Computed values

According to DFT-PBE, Ti2ZrSc4O12 (R-3) has a computed energy gap of 3.01 eV. At the DFT-r2SCAN level, PbNaKN2 (P-4m2) shows a computed energy gap of 0.00 eV. According to rev-vdW-DF2, a free-standing 2D crystal of Pt2SSe3 (Cm) (number of layers: 1) has a computed energy gap of 1.36 eV. At the DFT-PBE level, HfPbS3 (Pnma) shows a computed energy gap of 1.48 eV. According to DFT-PBE, β-SrSi2 (I41/amd) has a computed energy gap of 0.00 eV. When SrSi2 (SrSi2 type, P4332) is measured, the band gap is 0.04 eV (thermal gap from carrier density at 180-300 K, Hall carrier density). At the GW (G₀W₀@PBE) level, zinc-blende InP (F-43m) shows a computed energy gap of 0.88 eV. Measurements on it find a band gap of 1.42 eV. At the DFT-PBE level, antiperovskite PdCu3N shows a computed energy gap of 0.00 eV. At the DFT (LDA) level, an InTe(001) slab (Fm-3m) (6.3 Å slab) shows a computed energy gap of 0.00 eV. Experiment gives bulk InTe (tetragonal TlSe-type, I4/mcm) a band gap of 0.4 eV (77 K, scanning tunnelling spectroscopy). According to DFT-HSE06, the (111) surface of diamond cubic Si (Fd-3m) (9.5 Å film, hydrogen-capped) has a computed energy gap of 1.79 eV. As measured, bulk Si (cubic, Fd-3m) has a band gap of 1.12 eV (298 K). According to revPBE+D3(BJ), an AlH3(11-20) slab (R-3c) (11.2 Å slab) has a computed energy gap of 1.75 eV. Experimentally, bulk AlH3 (R-3c) has an optical gap of 3.72 eV (powder, UV-vis diffuse reflectance absorption edge). At the DFT-PBE level, the (100) surface of InAlN2 (Pna21) (8.6 Å film) shows a computed energy gap of 0.97 eV. Measurements on Al0.5In0.5N (alloy, wurtzite, P63mc) find an optical gap of 2.56 eV (film, sputtered on sapphire, degenerate n-type 10^20-10^21 cm-3, Burstein-Moss shifted). According to DFT-r2SCAN, a NiRuSi(10-10) slab (P-62m) (17.3 Å slab) has a computed energy gap of 0.00 eV. According to TPSS, a rutile GeO2(100) slab (4.4 Å slab) has a computed energy gap of 2.90 eV. Experimentally, bulk GeO2 (rutile, P42/mnm) has a band gap of 4.68 eV. At the HSE06@PBE level, Zn7HgSe4S4 (Pm) shows a computed energy gap of 1.99 eV. According to DFT-PBEsol, Cu4BrCl3 (P-43m) has a computed energy gap of 0.53 eV. According to DFT-PBEsol, a WMgSr2O6(100) slab (I4/m) (8.3 Å slab) has a computed energy gap of 1.84 eV. As measured, bulk WMgSr2O6 (I4/m) has an optical gap of 3.6 eV (onset of absorption, approximate). According to HSE06@PBE, a HgK4P2(11-20) slab (R-3m) (5.6 Å slab) has a computed energy gap of 1.11 eV. At the DFT-HSE06 level, a free-standing 2D crystal of Ga2SeS shows a computed energy gap of 3.18 eV. At the HSEsol level, a free-standing 2D crystal of Bi2BrI5 (Cm) (number of layers: 1) shows a computed energy gap of 3.23 eV. At the DFT-HSE06 level, Si3Ge5 (P-43m) shows a computed energy gap of 0.91 eV. According to revPBE, WP (P-6m2) has a computed energy gap of 0.00 eV. When WP (Pnma) is measured, the band gap is 0 eV (a metal, no gap). According to PBE+rVV10L, a theta-Al2O3(001) slab (C2/m) (21.9 Å slab) has a computed energy gap of 2.86 eV. Measurements on bulk Al2O3 (θ, C2/m) find a band gap of 7.4 eV. At the DFT-PBEsol level, ZrMo3Te8 (Pm) shows a computed energy gap of 0.00 eV. According to r2SCAN+D3(BJ), a free-standing 2D crystal of Ga2TeSe (P63mc) (2 monolayers) has a computed energy gap of 1.31 eV. In the lab, GaTe0.5Se0.5 (alloy, monoclinic, C2/m) shows a band gap of 1.8 eV (nanostructure, photoluminescence). According to DFT-r2SCAN, a NbGaO4(110) slab (C2/m) (3.6 Å slab) has a computed energy gap of 3.97 eV. At the HSE06@PBE level, a (100)-oriented slab of ZrO2 (around 8 angstroms thick, outermost oxygen swapped out for selenium) shows a computed energy gap of 3.03 eV. According to HSEsol, a hexagonal delafossite CuScO2(11-20) slab (4.8 Å slab) has a computed energy gap of 3.23 eV. Experimentally, bulk CuScO2 (phase not stated) has an optical gap of 3.3 eV. According to r2SCAN+rVV10, Cs2SiCl3F3 (Fmm2) has a computed energy gap of 5.21 eV. At the rSCAN level, BaSi (Cmcm) shows a computed energy gap of 0.00 eV. According to GW (G₀W₀@PBE), ZnMgSiGeO6 (R3) has a computed energy gap of 5.54 eV. According to HSE06@PBE, Sr2HfZrO6 (I4/m) has a computed energy gap of 5.75 eV. At the DFT-PBE level, SiO2 (Pna21) shows a computed energy gap of 5.71 eV. When SiO2 (phase not stated) is measured, the band gap is 9.0 eV (300 K).